Simulation summary

1. Si: silicon with 1 C, 1 F and 1 H added, and 2 Si removed, structure 2de668: our DFT code (PBEsol) E − E_start 0.10 eV
2. matlockite-type SrBrF (space group P4/nmm): PBEsol ΔSCF, scaled to measurement first 4f-to-5d absorption energy E_abs of Ce(III) 4.44 eV, Ce³⁺ 5d–4f emission energy 3.94 eV
3. (dimethylamino)dimethylgermane at 200 °C: PySCF (B3LYP, small basis) reaction energy E_rxn on the oxide substrate -0.54 eV, log10 hole-coating exposure (Pa·s) 4.38, log₁₀ θ (slower surface) -10.4
4. Si(O)(O)–CH2–Si dimer capped with chlorine on the left and fluorine on the right at −1% strain: DFT-PBE ΔE(strain + steric) 0.92 eV per dimer, electron removal energy 5.07 eV
5. Nb2Ba5O10 (space group Pm): DFT (r2SCAN) formation enthalpy -3.05 eV atom⁻¹
6. In-doped Cu (0.24% In, grain size d = 40 nm, Σ5(310) GBs): PBE activation and segregation energies in a Korhonen-type stress, solute and void model common logarithm of the failure time tf in hours 2.89
7. LiGe2N3 (space group Cc): DFT (r2SCAN) density 4.93 g cm⁻³, decomposition energy ΔEd (compound minus competing phases) 46 meV atom⁻¹, E_coh 4.36 eV atom⁻¹
8. InAu4CsS4 (space group P42/nmc): r2SCAN+rVV10 magnetization M 0.00 μ_B/atom
9. Os3LuB2 (space group P6/mmm): DFT (r2SCAN) magnetization M 0.00 μ_B/atom
10. InAl3N4 (space group Pmn21): DFT (r2SCAN) calculated bandgap energy 3.16 eV
11. thortveitite-type Lu2Si2O7, (110) face, against: SiC: HSE06, with the vacuum from r2SCAN IP_HSE06 8.20 eV, electron affinity χ calculated with HSE06 1.67 eV
12. B(SCC(F)(F)F)3, 350 °C: B3LYP-D3(BJ) energies with OrbMol vibrations in transition-state theory log₁₀(selectivity for oxide) -0.59
13. half-Heusler BiPdYb: r2SCAN+rVV10 (remark: the magnetic order is undecided) max. atomic moment 0.43 μB, Js 0.07 T, magnitude of the spin polarisation of the Fermi-level density of states 81 %, min(E_non-FM) − EFM 1 meV per magnetic atom
14. ZrGeSb (space group P4/nmm): DFT (r2SCAN) V/N 21.2 Å^3/atom
15. OsCaSi3 (space group I4mm): DFT (r2SCAN) formation enthalpy -0.42 eV atom⁻¹
16. PrNiH4 (space group Cmcm), (010) surface, no spin: DFT (r2SCAN) vacuum work function 3.14 eV